DFT results

formula & symmetry & system & functional & remark & result & measured \\
\hline
YCrO3 & R3c & - & PBE & - & largest local magnetic moment (spin contribution) 2.640 μ_B & YCrO3 (orthorhombic perovskite, Pnma): ordered moment = 3 μB (for Cr, neutron diffraction) \\
FeTl$_2$V$_2$O$_8$ (iron thallium vanadium oxide) & P4bm & - & PBE+U & - & largest local magnetic moment (spin contribution) 3.680 μ_B & - \\
CeRuPO & P4/nmm & pressurized to 10 GPa & LDA & - & largest local magnetic moment (spin contribution) 0.270 μ_B & - \\
NaFeO2 & C2/m & -0.75% biaxial strain in the (001) plane & LAK & - & largest local magnetic moment (spin contribution) 4.124 μ_B & unstrained NaFeO2 (β, Pna21): ordered moment = 4.2 μB (for Fe, 290 K) \\
CeB$_6$ (cerium boride) & Pm$\bar{3}$m & - & LDA & - & largest local magnetic moment (spin contribution) 0.578 μ_B & ordered moment = 0.7 μB (CaB6 type, for Ce, 1.3 K) \\
Mg$_2$VFe$_3$O$_8$ (magnesium vanadium iron oxide) & C2/m & - & PBE+U & - & largest local magnetic moment (spin contribution) 4.300 μ_B & - \\
Eu2Pd2Ge & Fdd2 & - & PBE+U & - & largest local magnetic moment (spin contribution) 6.750 μ_B & - \\
Mg$_8$CoNiO$_{10}$ (magnesium cobalt nickel oxide) & P1 & - & PBE+U & - & largest local magnetic moment (spin contribution) 2.700 μ_B & - \\
K3NaMnCl6 & R-3c & spins alternating (0001) planes & r2SCAN & - & largest local magnetic moment (spin contribution) 4.479 μ_B & - \\
Na$_2$NiO$_2$ (sodium nickel oxide) & P$\bar{3}$m1 & - & LDA (VWN)+U & - & largest local magnetic moment (spin contribution) 1.538 μ_B & - \\
Ca$_2$InCrO$_5$ (calcium indium chromium oxide) & Ima2 & - & PBE+U & - & largest local magnetic moment (spin contribution) 2.940 μ_B & - \\
Rb2KMnO3 & C2/m & - & PBE+U & - & largest local magnetic moment (spin contribution) 3.750 μ_B & - \\
Cs2MnFeS4 & Imm2 & -3% biaxial strain in the (001) plane & PBE & not the ground state & largest local magnetic moment (spin contribution) 2.255 μ_B; strain-induced change in total energy 6.469 meV/atom; mean in-plane stress σ$_∥$ (positive = tensile) -1.156 GPa & - \\
Ce$_2$YLuO$_6$ (cerium yttrium lutetium oxide) & Pm & - & PBE & - & largest local magnetic moment (spin contribution) 0.918 μ_B & - \\
Li$_3$Mn$_5$Tl$_4$O$_{12}$ (lithium manganese thallium oxide) & C2/m & - & r2SCAN & - & largest local magnetic moment (spin contribution) 4.450 μ_B & - \\
KCoF$_3$ (potassium cobalt fluoride) & P4/mmm & - & PBE & - & largest local magnetic moment (spin contribution) 2.550 μ_B & ordered moment = 3.33 μB (powder, for Co, neutron diffraction) \\
Sr$_5$Fe$_2$IrO$_{10}$ (strontium iron iridium oxide) & I4/mmm & - & r2SCAN & - & largest local magnetic moment (spin contribution) 3.790 μ_B & - \\
VSe$_2$ (vanadium selenide) & P$\bar{3}$m1 & with the lattice vectors of HfSe$_2$ & HSE06 & - & largest local magnetic moment (spin contribution) 1.460 μ_B & - \\
MnZnO$_3$ (manganese zinc oxide) & R32 & (0001) in-plane biaxial strain of +1.5% & r2SCAN & - & largest local magnetic moment (spin contribution) 2.441 μ_B & - \\
K2MnF4 & I4/mmm & - & HSEsol & - & largest local magnetic moment (spin contribution) 4.204 μ_B & ordered moment = 4.54 μB (K2NiF4 type, single crystal, for Mn, 4.2 K, neutron scattering) \\
LaVO$_3$ (lanthanum vanadium oxide) & Pm$\bar{3}$m & - & LDA & not the ground state; doubtful & largest local magnetic moment (spin contribution) 0.000 μ_B & LaVO3 (phase not stated): ordered moment = 1.3 μB (for V, C-type antiferromagnetic phase, approximate) \\
Hg$_4$MnB$_2$O$_6$ & Pnnm & - & PBE+U & - & largest local magnetic moment (spin contribution) 4.620 μ_B & - \\
CdMn$_3$S$_4$ (cadmium manganese sulfide) & P$\bar{3}$m1 & pressurized to 1.5 GPa & PBE & - & largest local magnetic moment (spin contribution) 4.026 μ_B & - \\
VMnP2S6 & C2 & - & r2SCAN+rVV10 & - & largest local magnetic moment (spin contribution) 4.295 μ_B & - \\
MgMnF$_4$ (magnesium manganese fluoride) & Cmmm & uniaxial strain ε = +3% along [010] & PBE & - & largest local magnetic moment (spin contribution) 4.482 μ_B; strain-induced change in total energy 3.909 meV/atom; uniaxial stress σ (positive in tension) 3.820 GPa & - \\
YCo$_3$B$_4$O$_{12}$ & R32 & - & PBE+U & - & largest local magnetic moment (spin contribution) 0.000 μ_B & - \\
monoclinic Ba2LaRuO6 & C2/m & - & PBE0 & - & largest local magnetic moment (spin contribution) 1.718 μ_B & ordered moment = 1.96 μB (for Ru, give or take 0.1, by neutron diffraction) \\
Gd2CuO4 & I4/mmm & -1.5% uniaxial strain along [110], other dimensions held & PBEsol & - & largest local magnetic moment (spin contribution) 6.771 μ_B; strain-induced change in total energy 3.515 meV/atom; uniaxial stress σ (positive in tension) -5.547 GPa & - \\
HfTi2VO8 & P2 & +1.6% biaxial strain in the (010) plane & r2SCAN & - & largest local magnetic moment (spin contribution) 0.765 μ_B & - \\
CuCrOS & Pm & +3.6% shear, axes [010] and [100] & PBEsol & - & largest local magnetic moment (spin contribution) 2.707 μ_B; strain-induced change in total energy 2.864 meV/atom; shear stress τ 2.021 GPa & - \\
BaSrFeBiO$_6$ & F$\bar{4}$3m & - & TPSS & not the ground state & largest local magnetic moment (spin contribution) 2.497 μ_B & - \\
Li$_6$MnNi$_2$O$_6$ (lithium manganese nickel oxide) & C2/c & - & PBE+U & - & largest local magnetic moment (spin contribution) 4.580 μ_B & - \\